Computed values

With r²SCAN, we obtain for orthorhombic Ag3Sb in Pmmn an atomic volume of 19 Å3/atom. Measurements on it find a volume of 19.03 Å³/atom (diffraction).
With r²SCAN, we obtain for Cs2PbZnO4 in Pca21 (no spin) an atomic volume of 20 Å3/atom.
Calculations on triclinic ZnBa35O36 in P1 with r2SCAN0 yield an atomic volume of 20 Å3/atom.
Calculations on Cu2RuBr5 in Cm with revTPSS yield an atomic volume of 24 Å3/atom.
Calculations on trigonal BiPtSb in P3m1 with r2SCAN+D4 yield an atomic volume of 25 Å3/atom.
Calculations on cubic AuCa3N in Pm-3m with r2SCAN+rVV10 yield an atomic volume of 22 Å3/atom. In experiments on it, the volume is 22.42 Å³/atom (diffraction).
With r²SCAN, we obtain for triclinic Sc7LuLa8SbAsSe12S8Br2 in P1 an atomic volume of 26 Å3/atom.
Calculations on hexagonal Nb3AsS6 in P63/mcm with r²SCAN yield an atomic volume of 19 Å3/atom.